1. GaInCo4Fe2 [P4/mmm]: r2SCAN meta-GGA volume 12 Å³ per atom
2. Sr2RuGa3 [P63/mmc]: r2SCAN meta-GGA volume 22 Å³ per atom
3. NiTa [P4/nmm]: MACE-MPA-0 (machine-learned potential) volume 15 Å³ per atom
4. SrBaLi4O4 [C2/m]: DFT (PBEsol) (remark: doubtful) volume 13 Å³ per atom
5. Sc3Se [Cmcm]: DFT (PBEsol) volume 20 Å³ per atom
6. CuNaKS2 [Cmc21]: PET-OMAD-S (machine-learned potential) volume 21 Å³ per atom
7. Ni2Pt3Pd2 [Fmm2]: MACE-MPA-0 (machine-learned potential) volume 14 Å³ per atom
8. SnZnAgNaS4 [I-4]: r2SCAN meta-GGA volume 24 Å³ per atom
9. Ga2In3As3Sb2 [F222]: r2SCAN meta-GGA volume 29 Å³ per atom
10. Ga3YN4 [Pmm2]: PET-MAD-S 1.6 (machine-learned potential) volume 13 Å³ per atom
11. CsCaBr3 [Cmcm]: DFT (PBEsol) volume 35 Å³ per atom
12. uranium arsenide [Pm-3m]: MACE-MPA-0 (machine-learned potential) volume 21 Å³ per atom [observed: UAs (Fm-3m): volume = 23.96 Å³/atom (diffraction)]
13. AlAu2Ag4Cu2 [Cm]: DFT (PBEsol) volume 15 Å³ per atom
14. Bi2Ga2Ni4Ti3Hf [C2]: SevenNet-l3i5 (machine-learned potential) volume 18 Å³ per atom
15. trizinc diantimonide [P-1]: PET-OMat-S (machine-learned potential) volume 26 Å³ per atom
16. PtSn2Se4S2 [C2/m]: r2SCAN+D3(BJ) volume 24 Å³ per atom
17. Ag2CaS2 [P-3m1]: PET-OMat-S (machine-learned potential) volume 21 Å³ per atom
18. tetragonal silver gallium sulfide: r2SCAN meta-GGA volume 21 Å³ per atom [observed: volume = 21.30 Å³/atom (diffraction)]
19. AgAu2 [I4/mmm]: r2SCAN meta-GGA volume 17 Å³ per atom
20. In3Ga2P4Sb [Cm]: SevenNet-l3i5+D3(BJ) (machine-learned potential) volume 25 Å³ per atom
21. AuRb3I2 [I4/mmm]: r2SCAN+D4 volume 47 Å³ per atom
22. In3ZnBa [I4mm]: r2SCAN+rVV10 volume 27 Å³ per atom
23. strontium molybdate [Cmcm]: DFT (PBEsol) volume 16 Å³ per atom [observed: SrMoO4 (I41/a): volume = 14.55 Å³/atom (diffraction)]
24. Al6PtSr [P4/mmm]: HSEsol+SOC volume 20 Å³ per atom
25. CrMo2Nb3N6 [C2/m]: HSE06 hybrid DFT (remark: not the ground state; doubtful) volume 10 Å³ per atom
26. Zn2Sn2As2PSb [P1]: DFT (PBEsol) volume 26 Å³ per atom
27. Zr4TaNbSi4 [P4/m]: DFT-LDA volume 17 Å³ per atom
28. K3OBr [P4/mbm]: HSE06 hybrid DFT volume 28 Å³ per atom
29. layered perovskite MoSr2O4: PET-OMat-S (machine-learned potential) volume 15 Å³ per atom
30. Sn6Ru4Y [I-42m]: MACE-MPA-0 (machine-learned potential) volume 21 Å³ per atom
31. TaNbGe [Pnma]: DFT (PBEsol) volume 17 Å³ per atom
32. Cu4Si [I4/m]: DFT (PBEsol) volume 11 Å³ per atom